Comparing methods with experiment: lattice constant c

Be2SiO4 (R-3). Calculations give 8.168 Å with DFT (LDA), 8.233 Å with hybrid DFT (HSE06), 8.234 Å with PBE0, 8.25 Å with DFT (PBEsol) and 8.265 Å with PBE+D3. Experiment gives 8.253 Å and 8.252 Å (phenacite).

Na2AuSn3 (P63/mmc). Calculations give 7.549 Å with DFT (r2SCAN). Experiment gives 7.516 Å (single crystal, single-crystal X-ray diffraction).

Ca2SiO4 (P63mc). Calculations give 7.497 Å with DFT (PBEsol) and 7.513 Å with DFT (r2SCAN). Measurements give 7.023 Å (α).

AgO (I41/a). Calculations give 9.225 Å with DFT (r2SCAN) and 9.233 Å with DFT (PBEsol). Experiment gives 9.122 Å (tetragonal, neutron powder diffraction).

YbSi3 (I4/mmm). Calculations give 10.67 Å with DFT (r2SCAN). Measurements give 10.658 Å (293 K, Guinier powder X-ray diffraction).

AlB2-type HfB2 (P6/mmm). Calculations give 3.421 Å with DFT (LDA), 3.479 Å with DFT (r2SCAN), 3.477 Å with PBE0, 3.455 Å with hybrid DFT (HSE06) and 3.449 Å with DFT (PBEsol). In the lab it is 3.48 Å (powder), 3.477 Å (AlB2 type) and 3.47 Å (C32).

SrMn2Ge2 (I4/mmm). Calculations give 11.12 Å with DFT (r2SCAN). Experiment gives 10.929 Å (295 K, powder X-ray diffraction) and 10.91 Å.

LaCuSi (P63/mmc). Calculations give 8.374 Å with DFT (r2SCAN) and 8.208 Å with DFT (PBEsol). In the lab it is 8.154 Å (diffraction).

CaAuSb (P63/mmc). Calculations give 8.019 Å with DFT (PBEsol). In the lab it is 7.789 Å (diffraction).

α-CuAlBr4. Calculations give 10.51 Å with hybrid DFT (HSE06). Measurements give 10.605 Å (single crystal, single-crystal X-ray diffraction).

RbClO3 (R3m). Calculations give 9.215 Å with DFT (PBE), 9.057 Å with hybrid DFT (HSE06), 9.049 Å with PBE0, 8.059 Å with DFT (r2SCAN) and 8.079 Å with optB86b-vdW. Measurements give 8.129 Å (KBrO3 type) and 8.173 Å (diffraction).

high-temperature gamma-Na2Si2O5. Calculations give 7.014 Å with DFT (PBEsol). Experiment gives 7.176 Å (diffraction).